Calculated properties

compound	symmetry	system	lab value	functional	remark	result
Mg3Cd	Pm-3m	on the lattice of Mg3Tm	-	CHGNet 0.3.0 (machine-learned potential)	-	compression modulus 22 GPa
3R-MoSe2	#160	-	MoSe2 (R3m): optical gap = 1.54 eV (nanostructure, 1 layer, photoluminescence)	GW (G0W0 from PBEsol)	-	calculated E_gap 1.20 eV
ordered CoNiSi0.5Ge1.5	#6	-0.8% (001) biaxial strain	-	PBEsol	-	calculated E_gap 0.00 eV
Bi2In2Ni3	#12	-1.2% (010) biaxial strain	-	PBEsol	-	cell volume per atom 18.7 A^3/atom
MnPtSe2	#164	-	-	SevenNet-l3i5 (machine-learned potential)	-	formation energy per atom -0.19 eV/atom
S4SiTi	#115	-	-	PBE+D3(BJ)	-	calculated direct band gap 1.185 eV
ordered Si0.5Ge0.5O2	#109	+2% axial strain in the [001] direction	-	rigid-ion Morse (force field)	-	strain energy 4.638 meV/atom; uniaxial tensile stress (negative in compression) 8.092 GPa
HfNbO6Sr2	#123	pressurized to 5 GPa	-	BLYP	-	cell volume per atom 13.8 A^3/atom
FeNiPt2	#187	-	-	PBEsol	-	net magnetization 1.03 μB/atom
CrO3Y	#167	-1.5% (0001) biaxial strain	unstrained CrO3Y (Pnma): ordered moment = 2.96 μB (for Cr, 4.2 K)	WC+U	-	max. atomic spin moment m_s 2.606 μ_B
YSc2N3	Cmcm	-	-	HSE06	-	calculated direct band gap 1.548 eV
AlInO3	R3c	-	-	PBE	-	calculated direct band gap 2.675 eV
MgO4Ti2 spinel	#227	-	-	HSE06	-	calculated E_gap 0.00 eV
La3NbO7	#63	-2.4% (001) biaxial strain	unstrained La3NbO7 (Cmcm): volume = 15.01 Å³/atom (diffraction)	PET-OMat-S (machine-learned potential)	-	cell volume per atom 14.8 A^3/atom
GeO7SiY2	#8	+1% (010) biaxial strain	-	r2SCAN	-	CBM effective mass 0.48 mₑ
MoCrGe2S2	P2/m	-	-	r2SCAN	not the ground state	net magnetization 0.25 μB/atom
O6TeW	#148	-	-	PBE	without LO-TO splitting	ω_max(Γ) 922 cm-1
ordered CsGeCl1.5Br1.5	#115	-	-	HSE06@PBE	-	calculated E_gap 0.97 eV
Bi4GeTe7	#164	+1.5% (0001) biaxial strain	unstrained Bi4GeTe7 (GeSb4Te7 type, trigonal, P-3m1): a = 4.36 Å; unstrained Bi4GeTe7 (trigonal, P-3m1): density = 7.638 g/cm³ (calculated from lattice parameters)	rev-vdW-DF2	-	cell length a 4.461 Å; c lattice constant 23.68 Å; mass per unit volume 7.331 g/cm³; mean nearest-neighbour distance 3.099 Å; minimum first-shell coordination distance d_min of Ge 3.048 Å; longest center-to-vertex distance in the Ge coordination polyhedron 3.048 Å
FeMnPt6	#123	+1.6% equibiaxial strain in (100), other strain components zero	-	PET-OMat-S (machine-learned potential)	-	strain energy 9.846 meV/atom; average in-plane normal stress (+ tensile, − compressive) 6.463 GPa
RuNiGe2	Pmn21	-	-	PET-OMat-S+D3(BJ) (machine-learned potential)	-	cell volume per atom 14.0 A^3/atom
BiSbO4	Cmmm	-	BiSbO4 (C2/c): volume = 12.86 Å³/atom (293 K, diffraction)	PET-MAD-S 1.6 (machine-learned potential)	-	cell volume per atom 14.3 A^3/atom
Al2IrRh	#123	-1% (001) biaxial strain	-	r2SCAN	-	lowest q = 0 optical phonon frequency ν_opt (minus sign if imaginary) 127.7 cm-1
CSi7	#12	-	-	Tersoff (force field)	-	cell volume per atom 17.1 A^3/atom